PBE0 gives substitutional lead on the lanthanum site (PbLa) in rhombohedral LaAlO3 (space group R-3c, No. 167) (substituted fraction x = 1/8) a calculated max. energy gap near EF of 4.498 eV, a calculated occupied-unoccupied gap of 1.517 eV, a cell spin magnetic moment of 1 μ_B and a maximum site-projected spin moment of 0.207 μ_B. Experiment gives undoped LaAlO3 (R-3c) a band gap of 5.6 eV (single crystal, optical measurement).
B1WC gives stannite-type Cu2CdSnSe4 a calculated max. energy gap near EF of 0.635 eV and a calculated occupied-unoccupied gap of 0.635 eV. In the lab, it shows a band gap of 0.96 eV.
hybrid DFT (HSE06) gives Mg4Al2Ta2SeN7 (space group Cm, No. 8) (two solute atoms near each other) a calculated max. energy gap near EF of 3.653 eV and a calculated occupied-unoccupied gap of 0.000 eV.
mTASK gives substitutional magnesium on the gallium site (MgGa) (site 2 of 3) in Ga2AlSb3 (space group Pmm2, No. 25) (6.25% Mg doping) a calculated max. energy gap near EF of 1.018 eV and a calculated occupied-unoccupied gap of 0.000 eV.
PBEsol+SOC predicts that layered LiNbO2 has a calculated max. energy gap near EF of 1.587 eV and a calculated occupied-unoccupied gap of 1.587 eV.
DD-r2SCANH predicts that Br substituting for Cl in Sr2CuO2Cl (space group R-3m) (1 in 4) has a calculated max. energy gap near EF of 5.418 eV and a calculated occupied-unoccupied gap of 5.418 eV.
HLE16 gives Ge2Si9C (space group Cm) a calculated max. energy gap near EF of 0.993 eV and a calculated occupied-unoccupied gap of 0.993 eV.
DFT (r2SCAN) predicts that a neutral native calcium interstitial (Ca(i)) in Ca2MnBr6 (space group P-31m, No. 162) (27-atom host supercell) has a calculated max. energy gap near EF of 1.674 eV and a calculated occupied-unoccupied gap of 0.204 eV.
B3PW91 predicts that InSbSTe2 (space group P1) has a calculated max. energy gap near EF of 1.076 eV and a calculated occupied-unoccupied gap of 1.076 eV.
DD-RSH-CAM predicts that substitutional arsenic on the bismuth site (AsBi) (site 2 of 2) in SrBiO3 (space group C2/c, No. 15) (substituted fraction x = 1/8) has a calculated max. energy gap near EF of 1.724 eV and a calculated occupied-unoccupied gap of 1.724 eV.
hybrid DFT (HSE06) predicts that Cs2Cd2SPo2 (space group C2/m, No. 12) has a calculated max. energy gap near EF of 1.745 eV and a calculated occupied-unoccupied gap of 1.745 eV.
DD-RSH-CAM predicts that SrWO4 (space group C2/c, No. 15) has a calculated max. energy gap near EF of 7.884 eV and a calculated occupied-unoccupied gap of 7.884 eV.
r2SCANh gives AuAgF6 (space group R-3, No. 148) a calculated max. energy gap near EF of 0.698 eV and a calculated occupied-unoccupied gap of 0.698 eV.
hybrid DFT (HSE06) gives substitutional iron on the silicon site (FeSi) (site 3 of 3) in delta-SrSiO3 (substituted fraction x = 1/6) a calculated max. energy gap near EF of 2.390 eV, a calculated occupied-unoccupied gap of 2.390 eV, a cell spin magnetic moment of 4 μ_B and a maximum site-projected spin moment of 3.170 μ_B.
r2SCAN+rVV10 predicts that a neutral gallium monovacancy (VGa) (site 1 of 6) in Ga6AlN7 (space group Cm, No. 8) (28-atom host supercell) has a calculated max. energy gap near EF of 0.855 eV and a calculated occupied-unoccupied gap of 0.205 eV.
HSE06+D3 predicts that substitutional germanium on the carbon site (GeC) in CuC2N3 (space group Cmcm, No. 63) (substituted fraction x = 1/12) has a calculated max. energy gap near EF of 1.768 eV and a calculated occupied-unoccupied gap of 1.768 eV.
WC predicts that CaF2 (space group Pnma) has a calculated max. energy gap near EF of 7.615 eV and a calculated occupied-unoccupied gap of 7.615 eV. When CaF2 (Fm-3m) is measured, the band gap is 11.8 eV (indirect).
DFT-PBEsol gives K2SrBe2F8 (space group R-3m) a calculated max. energy gap near EF of 7.327 eV and a calculated occupied-unoccupied gap of 7.327 eV.
mBEEF gives substitutional ruthenium on the lead site (RuPb) in α-PbO (substituted fraction x = 1/16) a calculated max. energy gap near EF of 0.686 eV and a calculated occupied-unoccupied gap of 0.144 eV. As measured, undoped PbO (α-PbO litharge, tetragonal, P4/nmm) has a band gap of 1.92 eV.
hybrid DFT (HSE06) predicts that a neutral fluorine monovacancy (VF) (3-fold site) in Cs2SbOF5 (space group I4mm, No. 107) (36-atom host supercell) (remark: doubtful) has a calculated max. energy gap near EF of 2.337 eV.
HSE03 predicts that Nb substituting for Ag in AgGaTe2 (space group I-42d) (25% Nb) has a calculated max. energy gap near EF of 0.322 eV and a calculated occupied-unoccupied gap of 0.130 eV. Experimentally, undoped AgGaTe2 (I-42d) has a band gap of 1.32 eV.
AK13 gives substitutional hydrogen on the oxygen site (HO) (3-fold site) in fergusonite LuTaO4 (space group C2/c, No. 15) (6.25% H doping) a calculated max. energy gap near EF of 3.196 eV and a calculated occupied-unoccupied gap of 1.155 eV.
hybrid DFT (HSE06) predicts that substitutional bromine on the chlorine site (BrCl) in Rb2AuCl (space group R-3m, No. 166) (substituted fraction x = 1/7) has a calculated max. energy gap near EF of 3.152 eV and a calculated occupied-unoccupied gap of 3.152 eV.
LAK gives neutral interstitial hydrogen (H(i)) in Mg2OS (space group Pmmn, No. 59) (32-atom host supercell) a calculated max. energy gap near EF of 4.080 eV and a calculated occupied-unoccupied gap of 0.000 eV.
M06-SX predicts that Ag substituting for Zn (site 3 of 3) in Zn3Mo2O9 (space group P21/m) (1 in 6) (remark: doubtful) has a calculated max. energy gap near EF of 2.877 eV.
TASK gives Se substituting for Sb (next to 2 Al and 2 Ga) in GaAl4P2Sb3 (space group Cm) (1 in 9) a calculated max. energy gap near EF of 1.256 eV and a calculated occupied-unoccupied gap of 0.000 eV.
DFT (r2SCAN) gives a neutral phosphorus monovacancy (VP) (next to 2 B) in AlB2P2As (space group Cmc21, No. 36) (72-atom host supercell) a calculated max. energy gap near EF of 0.263 eV and a calculated occupied-unoccupied gap of 0.263 eV.
hybrid DFT (HSE06) predicts that Ga2AlP3 (space group Cc, No. 9) has a calculated max. energy gap near EF of 2.282 eV and a calculated occupied-unoccupied gap of 2.282 eV.
DFT-PBEsol gives Sb substituting for Hf in KCuHfS3 (space group Cmcm) (1 in 6) a calculated max. energy gap near EF of 0.808 eV and a calculated occupied-unoccupied gap of 0.000 eV. Experimentally, undoped KCuHfS3 (Cmcm) has a band gap of 1.7 eV (powder, diffuse reflectance).
EV93 predicts that substitutional zinc on the gallium site (ZnGa) in GaAl4As2Sb3 (space group R3m, No. 160) (14.3% Zn doping) has a calculated max. energy gap near EF of 0.563 eV and a calculated occupied-unoccupied gap of 0.000 eV.
MN12-L predicts that MgGeP2 (space group I-42d) has a calculated max. energy gap near EF of 1.639 eV and a calculated occupied-unoccupied gap of 1.639 eV. Experiment gives MgGeP2 (sphalerite, F-43m) a band gap of 2.0 eV.
DD-RSH-CAM gives Ba2In2O5 (space group C2/c, No. 15) a calculated max. energy gap near EF of 3.060 eV and a calculated occupied-unoccupied gap of 3.060 eV. In the lab, Ba2In2O5 (Ima2) shows an optical gap of 2.94 eV (at an unstated temperature, by diffuse reflectance spectroscopy, on a polycrystal).